First-principles data

Sr2AlNbO6 (P4/mmm), +1.5% uniaxial strain along [100] by r²SCAN => energy relative to the unstrained cell 2.386 meV/atom, uniaxial stress, positive in tension 4.371 GPa
bismuth oxyselenide (I4/mmm), (110) in-plane biaxial strain of +3.6% by HSE06@PBE => theoretical smallest direct gap 1.837 eV
yttrium tetraboride (P4/mbm) by PET-MAD-S 1.6 (machine-learned potential) => formation energy -0.68 eV per atom [experiment: formation enthalpy -261.7 kJ/mol, or -0.5425 eV/atom (UB4 type, 298 K, reaction calorimetry with Pt)]
Mo2S3Se, sheet by PBE0@PBE (remark: doubtful) => ionization potential 6.03 eV
Ti5HfN6 (P2/m), (001) in-plane biaxial strain of -2.4% by LDA => density of states within about 0.4 eV of the Fermi level 0.375 states/eV per atom
germanium monoselenide, sheet by HSEsol => ionization potential 5.22 eV
R8 germanium by PET-MAD-S 1.6 (machine-learned potential) => shear modulus (Hill average) 42.45 GPa, Young's modulus (Hill average) 102.7 GPa, energy relative to the lonsdaleite structure 171.4 meV/atom, Poisson's ratio (Hill average) 0.210, Vickers hardness (empirical estimate) 6.409 GPa, longitudinal speed of sound in a polycrystal 4.479 km/s [experiment: Ge (Fd-3m): shear modulus 52 GPa (300 K), Young's modulus 138 GPa, Knoop hardness 750 kgf/mm² (25 g load, orientation-dependent), longitudinal speed of sound 5.41 km/s; Ge (cubic, Fd-3m): Poisson's ratio 0.278]
yttrium orthoniobate (P-4m2), at p = 12 GPa by GGA-PBEsol (remark: doubtful) => mean electron effective mass 0.58 electron masses
In5PAs4 (R3m) by PET-OMAD-S (machine-learned potential) => shear modulus (Hill average) 25.90 GPa, Young's modulus (Hill average) 67.20 GPa, elastic constant C11 96.55 GPa, elastic constant C12 38.41 GPa, elastic constant C13 31.31 GPa, elastic constant C33 102.2 GPa
YSc3Al3N7 (R3m), +2.4% biaxial strain in the (0001) plane by PET-MAD-S 1.6 (machine-learned potential) => volume 10.9 Å³ per atom
InAgO3 (R3m) by revPBE => density of states within about 0.2 eV of the Fermi level 0.280 states/eV per atom
AlSc3N4 (P4/mmm), uniaxial [110] strain of -2.4% by GGA-PBEsol => volume 10.4 Å³ per atom
zirconium oxide (Pca21) by RPBE => static dielectric constant 32.2 [experiment: ZrO2 (phase not stated): static permittivity 25 (approximate value)]
NbAg (P4/nmm) by revPBE => density of states within about 0.2 eV of the Fermi level 0.796 states/eV per atom, mean Fermi velocity 4.008 10⁵ m/s
ReSSe (P63mc) by optB88-vdW => density of states within about 0.2 eV of the Fermi level 0.939 states/eV per atom
Cr2Si (P-3m1) by GGA-PBE (remark: doubtful) => density 6.133 g/cm³, mean distance to the nearest neighbour 2.449 Å, lattice constant a 4.082 Å, lattice constant c 4.957 Å, mean distance from the Cr site to its 8 nearest neighbours 2.497 Å
HfW2TiSi4 (Pm) by GGA-PBEsol => density of states within about 0.2 eV of the Fermi level 0.345 states/eV per atom
NbBiLi2O6 (R3) by PET-MAD-S 1.6 (machine-learned potential) => shear modulus (Hill average) 82.44 GPa, Young's modulus (Hill average) 202.1 GPa, elastic constant C11 218.4 GPa, elastic constant C12 56.69 GPa, elastic constant C13 80.71 GPa, elastic constant C33 235.4 GPa
PbSc3C (Pm-3m) by GGA-PBEsol => volume 18.3 Å³ per atom
AlGaIn2O6 (Cm) by r²SCAN => formation energy -2.18 eV per atom
In5P3As2 (I-4m2), uniaxial [100] strain of +1% by GGA-PBEsol => theoretical band gap 0.00 eV [experiment: In5P3As2 (alloy, F-43m): band gap 0.93 eV (film, 4 K, photoluminescence)]
CuAg (P3m1), (11-20) in-plane biaxial strain of -2.25% by PET-OMAD-S (machine-learned potential) => volume 14.0 Å³ per atom
copper(II) oxide (P42/mmc), (100) in-plane biaxial strain of +4.5% by SevenNet-0 (machine-learned potential) => energy relative to the unstrained cell 31.45 meV/atom, mean in-plane stress, positive in tension 10.25 GPa
AlCoRu (Cmcm) by GGA-PBE => theoretical band gap 0.00 eV
Na2FeO4 (Cmcm), -2.4% biaxial strain in the (001) plane by GGA-PBE (remark: without LO-TO splitting) => highest zone-center phonon frequency 884 cm⁻¹
Ga4PAs3 (R3m), uniaxial [0001] strain of -4.5% by PET-OMAD-S (machine-learned potential) => volume 21.5 Å³ per atom
HfTlCsF6 (P3m1) by PET-MAD-S 1.6 (machine-learned potential) => bulk modulus 26 GPa
V3S2 (R32) by GGA-PBE (remark: without LO-TO splitting) => highest zone-center phonon frequency 439 cm⁻¹
Co3Ti3Ge2Si (P-6) by GGA-PBE => density of states within about 0.2 eV of the Fermi level 0.767 states/eV per atom, spin polarisation near the Fermi level 7.32 %, largest spin moment on one atom 0.177 μB
TiMg2GeO6 (R3), (0001) in-plane biaxial strain of +0.5% by GGA-PBEsol => hole mass (harmonic mean over directions) 1.562 m_e, energy relative to the unstrained cell 0.533 meV/atom, mean in-plane stress, positive in tension 2.048 GPa
SnGeO4 (Cmmm), -0.8% uniaxial strain along [100] by GGA-PBE => volume 11.1 Å³ per atom
SnSi3C4 (P3m1) by GGA-PBE (remark: doubtful: it includes the strain energy of another functional's geometry) => formation energy 0.17 eV per atom